| crystal | symmetry | functional | modulus of rigidity (G) [GPa] | modulus of elasticity [GPa] | measured |
|---|---|---|---|---|---|
| LiZnTiVN4 | Pc, No. 7 | DFT-r2SCAN | 62 | 162 | - |
| Ga2SnTe | I-42d | r²SCAN+rVV10 | 27 | 67 | - |
| IrPdGe | Pnma, No. 62 | DFT-r2SCAN | 47 | 129 | - |
| Ni5SnTe2 | I4/mmm, No. 139 | r²SCAN+rVV10 | 37 | 91 | - |
| Ge19S22 | Amm2, No. 38 | r²SCAN+D4 | 16 | 40 | - |
| SnSbP | Pbam, No. 55 | r²SCAN+rVV10 | 18 | 46 | - |
| Ti2CN | I41/amd | DFT-r2SCAN | 213 | 510 | Ti2CN (alloy, Fm-3m): Young's modulus 430 GPa (sound velocity) |
| ScCuGa4 | I4/mmm, No. 139 | DFT-PBEsol | 49 | 124 | - |